Calculated properties

Formula & Space group & Case & Functional & Remark & Result & measured \\
\hline
tetragonal La$_{3}$Ti$_{2}$AlO$_{9}$ & P4/mmm, #123 & - & MACE-MPA-0 (machine-learned potential) & - & G$_{Hill}$ 92.00 GPa; Young's modulus (Voigt–Reuss–Hill average) 239.6 GPa; elastic stiffness constant C$_{11}$ 338.7 GPa; elastic stiffness constant C$_{12}$ 136.5 GPa; elastic stiffness constant C$_{13}$ 138.1 GPa; elastic stiffness constant C$_{33}$ 315.8 GPa & - \\
ZrNbO4 & P21 & - & MACE-MPA-0 (machine-learned potential) & - & G$_{Hill}$ 70.60 GPa; Young's modulus (Voigt–Reuss–Hill average) 185.1 GPa; Poisson's ratio (Hill) 0.311; longitudinal wave speed c$_{L}$ in a polycrystal 6.606 km/s; polycrystalline shear wave velocity 3.458 km/s; Θ$_{D}$ (elastic) 508.3 K & - \\
CdSe & P3221 & - & PBE+D3(BJ) & - & G$_{Hill}$ 17.05 GPa; Young's modulus (Voigt–Reuss–Hill average) 40.82 GPa; elastic stiffness constant C$_{11}$ 40.06 GPa; elastic stiffness constant C$_{12}$ 3.41 GPa; elastic stiffness constant C$_{13}$ 14.80 GPa & CdSe (P63mc): shear modulus 15.3 GPa, Young's modulus 42 GPa \\
rock-salt lanthanum arsenide & - & - & PET-MAD-S 1.6 (machine-learned potential) & - & G$_{Hill}$ 44.77 GPa; Young's modulus (Voigt–Reuss–Hill average) 108.0 GPa; elastic stiffness constant C$_{11}$ 156.5 GPa; elastic stiffness constant C$_{12}$ 13.70 GPa; elastic stiffness constant C$_{44}$ 32.45 GPa & - \\
rock-salt lithium chloride & - & - & LDA & - & G$_{Hill}$ 28.82 GPa; Young's modulus (Voigt–Reuss–Hill average) 69.45 GPa; elastic stiffness constant C$_{11}$ 81.14 GPa; elastic stiffness constant C$_{12}$ 18.25 GPa; elastic stiffness constant C$_{44}$ 27.19 GPa & shear modulus 19.26 GPa (rock salt, 295 K, Hill average of measured single-crystal constants, ultrasonic pulse), Young's modulus 47.97 GPa (NaCl structure, polycrystal, 298 K, Voigt-Reuss-Hill average of single-crystal constants, from single-crystal elastic constants), C11 49.27 GPa (single crystal, 295 K), C12 23.1 GPa (single crystal, 300 K), C44 24.9 GPa (rock salt, single crystal) \\
tetragonal Mn$_{2}$IrPd & P4/mmm, #123 & - & PET-OMat-S (machine-learned potential) & not the ground state & G$_{Hill}$ 61.97 GPa; Young's modulus (Voigt–Reuss–Hill average) 161.7 GPa; elastic stiffness constant C$_{11}$ 181.0 GPa; elastic stiffness constant C$_{12}$ 116.0 GPa; elastic stiffness constant C$_{13}$ 116.0 GPa; elastic stiffness constant C$_{33}$ 183.1 GPa & - \\
monoclinic HfSi$_{5}$Ge$_{6}$ & Cm, #8 & - & SevenNet-l3i5 (machine-learned potential) & - & G$_{Hill}$ 24.95 GPa; Young's modulus (Voigt–Reuss–Hill average) 66.49 GPa; Poisson's ratio (Hill) 0.332; longitudinal wave speed c$_{L}$ in a polycrystal 4.515 km/s; polycrystalline shear wave velocity 2.263 km/s; Θ$_{D}$ (elastic) 272.1 K & - \\
orthorhombic Al$_{2}$Pd$_{3}$ & Fmmm, #69 & - & PET-OMAD-S (machine-learned potential) & - & G$_{Hill}$ 34.66 GPa; Young's modulus (Voigt–Reuss–Hill average) 96.95 GPa; highest zone-center phonon frequency of the computed cell 320.6 cm-1; Poisson's ratio (Hill) 0.399; longitudinal wave speed c$_{L}$ in a polycrystal 4.838 km/s; polycrystalline shear wave velocity 1.986 km/s & - \\
orthorhombic ScAuSTe & Pmm2, #25 & - & PBEsol & - & G$_{Hill}$ 28.29 GPa; Young's modulus (Voigt–Reuss–Hill average) 70.01 GPa; Poisson's ratio (Hill) 0.237; longitudinal wave speed c$_{L}$ in a polycrystal 3.304 km/s; polycrystalline shear wave velocity 1.940 km/s; Θ$_{D}$ (elastic) 227.9 K & - \\
ZrCrN2 & P-6m2 & - & MACE-MPA-0 (machine-learned potential) & - & G$_{Hill}$ 85.61 GPa; Young's modulus (Voigt–Reuss–Hill average) 225.1 GPa; elastic stiffness constant C$_{11}$ 315.1 GPa; elastic stiffness constant C$_{12}$ 70.96 GPa; elastic stiffness constant C$_{13}$ 140.3 GPa; elastic stiffness constant C$_{33}$ 616.8 GPa & - \\
Mo7Ag & C2/m & - & PET-OMat-S (machine-learned potential) & - & G$_{Hill}$ 84.84 GPa; Young's modulus (Voigt–Reuss–Hill average) 226.1 GPa & - \\
Ca4ZnO5 & I4/mmm & - & rigid-ion Morse (force field) & - & G$_{Hill}$ 68.63 GPa; Young's modulus (Voigt–Reuss–Hill average) 173.7 GPa; elastic stiffness constant C$_{11}$ 204.9 GPa; elastic stiffness constant C$_{12}$ 106.0 GPa; elastic stiffness constant C$_{13}$ 53.88 GPa; elastic stiffness constant C$_{33}$ 273.7 GPa & - \\
rock-salt InN & Fm-3m & - & PET-OMAD-S (machine-learned potential) & - & G$_{Hill}$ 99.70 GPa; Young's modulus (Voigt–Reuss–Hill average) 250.7 GPa; elastic stiffness constant C$_{11}$ 270.6 GPa; elastic stiffness constant C$_{12}$ 122.7 GPa; elastic stiffness constant C$_{44}$ 121.8 GPa; Poisson's ratio (Hill) 0.257 & - \\
monoclinic Pt$_{3}$Ni$_{5}$Ge$_{3}$Si$_{5}$ & Pm, #6 & - & SevenNet-l3i5 (machine-learned potential) & - & G$_{Hill}$ 43.30 GPa; Young's modulus (Voigt–Reuss–Hill average) 119.1 GPa & - \\
hexagonal La$_{2}$LuScO$_{6}$ & P-6m2, #187 & - & SevenNet-l3i5 (machine-learned potential) & - & G$_{Hill}$ 56.68 GPa; Young's modulus (Voigt–Reuss–Hill average) 148.4 GPa; elastic stiffness constant C$_{11}$ 204.4 GPa; elastic stiffness constant C$_{12}$ 106.8 GPa; elastic stiffness constant C$_{13}$ 91.29 GPa; elastic stiffness constant C$_{33}$ 184.7 GPa & - \\
MnFePt6 & P4/mmm & - & MACE-MPA-0 (machine-learned potential) & - & G$_{Hill}$ 91.17 GPa; Young's modulus (Voigt–Reuss–Hill average) 242.5 GPa; elastic stiffness constant C$_{11}$ 329.9 GPa; elastic stiffness constant C$_{12}$ 192.5 GPa; elastic stiffness constant C$_{13}$ 192.3 GPa; elastic stiffness constant C$_{33}$ 325.4 GPa & - \\
LiPtGa2 & Fm-3m & - & PET-OMAD-S (machine-learned potential) & - & G$_{Hill}$ 21.73 GPa; Young's modulus (Voigt–Reuss–Hill average) 61.20 GPa; elastic stiffness constant C$_{11}$ 113.0 GPa; elastic stiffness constant C$_{12}$ 110.2 GPa; elastic stiffness constant C$_{44}$ 65.65 GPa; Poisson's ratio (Hill) 0.408 & - \\
trigonal RuRhAl & P3m1, #156 & - & MACE-MPA-0 (machine-learned potential) & - & G$_{Hill}$ 102.2 GPa; Young's modulus (Voigt–Reuss–Hill average) 267.3 GPa; elastic stiffness constant C$_{11}$ 379.3 GPa; elastic stiffness constant C$_{12}$ 142.6 GPa; elastic stiffness constant C$_{13}$ 151.1 GPa; elastic stiffness constant C$_{33}$ 446.2 GPa & - \\
rhombohedral Al$_{7}$PAs$_{6}$ & R3, #146 & - & GFN1-xTB (tight binding) & - & G$_{Hill}$ 29.27 GPa; Young's modulus (Voigt–Reuss–Hill average) 76.81 GPa; elastic stiffness constant C$_{11}$ 114.0 GPa; elastic stiffness constant C$_{12}$ 48.79 GPa; elastic stiffness constant C$_{13}$ 41.39 GPa; elastic stiffness constant C$_{33}$ 121.5 GPa & - \\
hexagonal NbMoN$_{2}$ & P-6m2, #187 & - & MACE-MPA-0 (machine-learned potential) & - & G$_{Hill}$ 139.0 GPa; Young's modulus (Voigt–Reuss–Hill average) 366.9 GPa; elastic stiffness constant C$_{11}$ 503.8 GPa; elastic stiffness constant C$_{12}$ 255.1 GPa; elastic stiffness constant C$_{13}$ 249.2 GPa; elastic stiffness constant C$_{33}$ 538.9 GPa & - \\
tetragonal La$_{2}$NiLiSb$_{4}$ & P-4m2, #115 & - & PET-OMat-S (machine-learned potential) & - & G$_{Hill}$ 29.15 GPa; Young's modulus (Voigt–Reuss–Hill average) 75.40 GPa; elastic stiffness constant C$_{11}$ 107.6 GPa; elastic stiffness constant C$_{12}$ 40.10 GPa; elastic stiffness constant C$_{13}$ 47.50 GPa; elastic stiffness constant C$_{33}$ 70.38 GPa & - \\
rhombohedral PbTiN$_{2}$ & R-3m, #166 & - & MACE-MPA-0 (machine-learned potential) & - & G$_{Hill}$ 72.67 GPa; Young's modulus (Voigt–Reuss–Hill average) 184.3 GPa; elastic stiffness constant C$_{11}$ 279.6 GPa; elastic stiffness constant C$_{12}$ 94.13 GPa; elastic stiffness constant C$_{13}$ 77.20 GPa; elastic stiffness constant C$_{33}$ 173.3 GPa & - \\
cubic cesium manganese fluoride (CsMnF$_{3}$) & Pm-3m, #221 & lattice fixed to that of RbMnF$_{3}$ & PET-OMat-S (machine-learned potential) & - & G$_{Hill}$ 34.14 GPa; Young's modulus (Voigt–Reuss–Hill average) 89.17 GPa; Poisson's ratio (Hill) 0.306; longitudinal wave speed c$_{L}$ in a polycrystal 4.906 km/s; polycrystalline shear wave velocity 2.595 km/s; Θ$_{D}$ (elastic) 342.4 K & - \\
K4Pd3AuPb4 & C222 & - & SevenNet-0 (machine-learned potential) & - & G$_{Hill}$ 10.69 GPa; Young's modulus (Voigt–Reuss–Hill average) 28.53 GPa & - \\
Ge & Cmcm & - & PBEsol & - & G$_{Hill}$ 37.36 GPa; Young's modulus (Voigt–Reuss–Hill average) 92.52 GPa; Poisson's ratio (Hill) 0.238; empirically estimated Vickers hardness 5.641 GPa; longitudinal wave speed c$_{L}$ in a polycrystal 4.711 km/s; polycrystalline shear wave velocity 2.761 km/s & Ge (Fd-3m): shear modulus 54.5 GPa (isotropic aggregate from single-crystal elastic data), Young's modulus 132 GPa, Poisson's ratio 0.28, microindentation hardness 7.8 GPa, longitudinal speed of sound 5.41 km/s, transverse speed of sound 3.18 km/s (298 K, quasi-isotropic) \\
monoclinic Cd$_{5}$Zn$_{3}$Te$_{8}$ & Cm, #8 & - & PET-MAD-S 1.6 (machine-learned potential) & - & G$_{Hill}$ 16.19 GPa; Young's modulus (Voigt–Reuss–Hill average) 42.89 GPa; Poisson's ratio (Hill) 0.325; longitudinal wave speed c$_{L}$ in a polycrystal 3.315 km/s; polycrystalline shear wave velocity 1.689 km/s; Θ$_{D}$ (elastic) 176.5 K & - \\
Fe3Co10Pt & P3m1 & - & SevenNet-l3i5 (machine-learned potential) & - & G$_{Hill}$ 106.0 GPa; Young's modulus (Voigt–Reuss–Hill average) 223.0 GPa; elastic stiffness constant C$_{11}$ 192.4 GPa; elastic stiffness constant C$_{12}$ 9.25 GPa; elastic stiffness constant C$_{13}$ 2.20 GPa; elastic stiffness constant C$_{33}$ 362.9 GPa & - \\
rhombohedral NiAg & R-3m, #166 & - & EAM (force field) & - & G$_{Hill}$ 37.02 GPa; Young's modulus (Voigt–Reuss–Hill average) 101.2 GPa; elastic stiffness constant C$_{11}$ 189.7 GPa; elastic stiffness constant C$_{12}$ 100.7 GPa; elastic stiffness constant C$_{13}$ 90.68 GPa; elastic stiffness constant C$_{33}$ 200.2 GPa & - \\
ZrGeO4 & R-3m & - & MACE-MPA-0 (machine-learned potential) & doubtful: it relaxed to a cell whose proportions differ from the given one's by over 8% & G$_{Hill}$ 71.23 GPa; Young's modulus (Voigt–Reuss–Hill average) 192.1 GPa; elastic stiffness constant C$_{11}$ 301.7 GPa; elastic stiffness constant C$_{12}$ 161.8 GPa; elastic stiffness constant C$_{13}$ 181.2 GPa; elastic stiffness constant C$_{33}$ 255.4 GPa & - \\
GaAlO3 & R3m & - & PBEsol & - & G$_{Hill}$ 102.2 GPa; Young's modulus (Voigt–Reuss–Hill average) 264.6 GPa; elastic stiffness constant C$_{11}$ 362.1 GPa; elastic stiffness constant C$_{12}$ 207.3 GPa; elastic stiffness constant C$_{13}$ 107.7 GPa & - \\
rhombohedral graphite (carbon) & R-3m, #166 & - & LDA & - & G$_{Hill}$ 114.7 GPa; Young's modulus (Voigt–Reuss–Hill average) 278.5 GPa; elastic stiffness constant C$_{11}$ 1080 GPa; elastic stiffness constant C$_{12}$ 221.3 GPa; elastic stiffness constant C$_{13}$ -15.14 GPa; elastic stiffness constant C$_{33}$ 41.78 GPa & C (diamond, Fd-3m): shear modulus 536 GPa (treated as isotropic solid), Young's modulus 1000 GPa (298 K) \\
monoclinic TiNbO$_{4}$ & P2$_{1}$/c, #14 & - & SevenNet-0 (machine-learned potential) & - & G$_{Hill}$ 80.59 GPa; Young's modulus (Voigt–Reuss–Hill average) 218.3 GPa & - \\